r2SCAN meta-GGA predicts that rhombohedral Ga<sub>5</sub>N<sub>3</sub>As<sub>2</sub> (R3m, no. 160) (-2% equibiaxial strain in (10-10)) has a computed bandgap energy of 0.00 eV.
MS1 predicts that L12 VNi3 (Pm-3m) has a computed bandgap energy of 0.00 eV.
optB86b-vdW gives tetragonal CdZnSn<sub>2</sub>As<sub>4</sub> (I-4, no. 82) (under an applied pressure of 4.5 GPa) a computed bandgap energy of 0.00 eV.
B1WC gives KAu3S2 (P-3m1) a computed bandgap energy of 2.67 eV.
HSEsol gives tetragonal LaAgZnGa<sub>2</sub> (I-4m2, no. 119) a computed bandgap energy of 0.00 eV.
As measured, unstrained ScVO4 (I41/amd) has an optical gap of 3.49 eV (77 K, lowest band of the luminescence excitation spectrum). r²SCAN+SOC gives tetragonal ScVO<sub>4</sub> (I4<sub>1</sub>/a, no. 88) (at the lattice parameters of LuVO<sub>4</sub>) a computed bandgap energy of 2.75 eV.
PBEsol+DMFT gives tetragonal TiTe (I4<sub>1</sub>md, no. 109) a computed bandgap energy of 0.00 eV.
Measurements on Sc2S3 (Fddd) find an optical gap of 2.53 eV (at an unstated temperature, by diffuse reflectance, on a powder). DFT-LDA gives monoclinic Sc<sub>2</sub>S<sub>3</sub> (C2/m, no. 12) a computed bandgap energy of 0.81 eV.
HISS predicts that tetragonal Fe<sub>2</sub>AlGaGe<sub>2</sub> (P4mm, no. 99) has a computed bandgap energy of 0.00 eV.
HSEsol gives orthorhombic Ag<sub>2</sub>GeTe<sub>2</sub>Se (Cmc2<sub>1</sub>, no. 36) (at the lattice parameters of Ag<sub>2</sub>GeTe<sub>2</sub>S) a computed bandgap energy of 0.85 eV.
rev-vdW-DF2 predicts that 2H-TaS<sub>2</sub> ([11-20] axis strained uniaxially by +3%) has a computed bandgap energy of 0.00 eV.
Measurements on Cd0.25Zn0.75O (alloy, P63mc) find a band gap of 2.46 eV (film, near-band-edge luminescence). r²SCAN+D3(BJ)-ATM gives rhombohedral ordered Cd<sub>0.25</sub>Zn<sub>0.75</sub>O (R3m, no. 160) (-0.8% equibiaxial strain in (11-20)) a computed bandgap energy of 0.53 eV.